Computed values

orthorhombic AuTe₂I (space group Pmma) (-2% (001) biaxial strain) was studied in PBEsol, where its a-axis length equals 12.14 Å, its cell length b equals 3.998 Å, its cell parameter along the c axis equals 4.834 Å, its mass per unit volume equals 8.193 g/cm^3, its mean nearest-neighbour (NN) spacing equals 2.830 Å and its minimum first-shell distance around I equals 3.252 Å. As measured, AuTe2I (Pmma) has a = 12.579, b = 4.056, c = 4.741 Å (diffraction, on the paper's own axes).
CsSbO2 (space group C2/c) was studied in SevenNet-0 (machine-learned potential), where its enthalpy of formation equals -1.6 eV per atom.
cubic PdS₂ was studied in SevenNet-0 (machine-learned potential) (remark: doubtful: the cell is unstable against strain in DFT), where its bulk modulus equals 96 GPa.
β-PtO₂ (space group Pnnm) (-2.4% (001) biaxial strain) was studied in PBE, where its atomic volume equals 11 Å³ per atom.
Within PBEsol, cubic ZrO2 (space group Fm-3m) (at 1.5 GPa) is found to have a calculated energy gap of 3.3 eV. Experiment gives ZrO2 (cubic fluorite, Fm-3m) at ambient pressure a band gap of 5.8 eV (indirect).
cubic PdNiSi (space group F-43m) was studied in PBEsol, where its atomic volume equals 14 Å³ per atom.
Within PBE+SOC, TaW6Mo (space group P2/m) (-1% biaxial strain in the (001) plane) is found to have a calculated energy gap of 0.0 eV.
Within rigid-ion Morse (force field), monoclinic ordered Mg₀.₄Zn₀.₆O (space group Cm) (+2.4% (001) biaxial strain) is found to have an atomic volume of 12 Å³ per atom.
Within PBE0@PBE, rhombohedral LiGaO₂ (space group R-3m) (lattice fixed to that of LiInO₂) is found to have a calculated min. direct gap of 4.465 eV. When LiGaO2 (Pna21) is measured, the optical gap is 5.6 eV (at an unstated temperature, on a sample made by ion exchange).
Within PBE+D3, orthorhombic Al₄P₂AsSb (space group Pmm2) (uniaxial strain ε = -1% along [010]) is found to have an energy relative to the unstrained structure of 0.807 meV per atom and a longitudinal stress in uniaxial tension (+) or compression (−) of -1.116 GPa.
Within PBEsol, trigonal CaCd₂As₂ (space group P-3m1) is found to have an elastic stiffness c33 of 88.13 GPa, an elastic stiffness c44 of 27.85 GPa, a Poisson's ratio (Voigt–Reuss–Hill average) of 0.264, an aggregate compressional wave velocity V_P of 4.103 km s⁻¹, a speed of sound (shear waves, polycrystal) of 2.325 km s⁻¹ and an elastic Debye temperature θ_D of 269.0 K.
orthorhombic Hf₂ZrTiO₈ (space group Pmm2) was studied in AM05, where its calculated min. direct gap equals 2.309 eV.
Within PET-OMat-S (machine-learned potential), hexagonal Zr₃Sn₃N₈ (space group P-6) (pressurized to 10 GPa) is found to have an atomic volume of 16 Å³ per atom.
hexagonal In₂SbI (space group P6₃mc) (+2% (0001) biaxial strain) was studied in PET-OMat-S+D3(BJ) (machine-learned potential), where its energy relative to the unstrained structure equals 4.338 meV per atom and its average in-plane stress (tensile positive) equals 0.832 GPa.
Within MACE-MPA-0+D3(BJ) (machine-learned potential), a nanosheet of NiCl₂ (lattice fixed to that of ZnCl₂) is found to have a lowest zone-center optical phonon frequency (negative if imaginary) of 165.3 cm-1.
Within PBEsol, hexagonal WC (space group P6₃mc) is found to have an atomic volume of 12 Å³ per atom. Measurements on WC (P-6m2) find a volume of 10.32 Å³/atom (diffraction).
matlockite (PbFCl) (space group P4/nmm) (at 6 GPa) was studied in PBE, where its m_e* equals 0.39 m₀.
trigonal InGaAlN₃ (space group P3m1) was studied in SevenNet-0 (machine-learned potential), where its atomic volume equals 13 Å³ per atom.
Within PBE, tetragonal HfWTe₈ (space group P422) (-2.25% (001) biaxial strain) is found to have an ε_⊥ (normal to the (001) plane) of 0.536 %.
Within vdW-DF, RbNaGeF6 (space group P3m1) (remark: doubtful) is found to have an orientationally averaged effective hole mass (harmonic average) of 7.369 m₀.
Within PBE, WC-type TaN (+1% (0001) biaxial strain) is found to have a DOS within ~0.2 eV of E_F of 0.035 states/eV per atom.
Ru2AuGa (space group P4/mmm) was studied in vdW-DF-cx, where its DOS within ~0.2 eV of E_F equals 1.227 states/eV per atom and its Fermi-surface average of v_F equals 3.263 10⁵ m/s.
Within MACE-MPA-0 (machine-learned potential), WO3 (space group P4/nmm) is found to have an elastic Debye temperature θ_D of 512.8 K. Experimentally, WO3 (phase not stated) has a Debye temperature of 380 K (1 to 55 K, calorimetric, heat capacity).
A sheet of GeSb2Se4 (-0.75% biaxial strain in its plane) was studied in HSE06@PBE, where its calculated min. direct gap equals 0.799 eV.
tetragonal Ca₂SO (space group P4/mmm) was studied in r2SCAN+rVV10, where its atomic volume equals 19 Å³ per atom.
Within RPBE, tetragonal ordered AlP₀.₈Sb₀.₂ (space group I-4) (remark: doubtful) is found to have a m_e* of 0.33 m₀.
Within PBE, BaSrTi2O6 (space group Pm) is found to have an enthalpy of formation of -3.1 eV per atom.
LiAg3I4 (space group C2/m) was studied in mBJ, where its m_e* equals 0.42 m₀.
3C-SiC (space group F-43m) was studied in GW (G0W0@PBE), where its calculated min. direct gap equals 5.594 eV. As measured, it has a smallest direct gap of 6.0 eV (cubic, 300 K).
Within HSE06, monoclinic CuAlW₂O₈ (space group P2) (lattice fixed to that of CuGaW₂O₈) is found to have a calculated min. direct gap of 1.577 eV.
trigonal VW₂CN₂ (space group P3m1) was studied in PET-MAD-S 1.6 (machine-learned potential), where its elastic stiffness c44 equals 162.3 GPa, its Poisson's ratio (Voigt–Reuss–Hill average) equals 0.251, its aggregate compressional wave velocity V_P equals 6.499 km s⁻¹, its speed of sound (shear waves, polycrystal) equals 3.748 km s⁻¹ and its elastic Debye temperature θ_D equals 578.7 K.
rhombohedral BaAl₂TiO₆ (space group R32) was studied in PBE, where its mass per unit volume equals 4.976 g/cm^3, its mean nearest-neighbour (NN) spacing equals 1.935 Å, its a-axis length equals 5.348 Å, its cell parameter along the c axis equals 13.55 Å and its ⟨d⟩ from the Ba site to its 3 NNs equals 2.494 Å.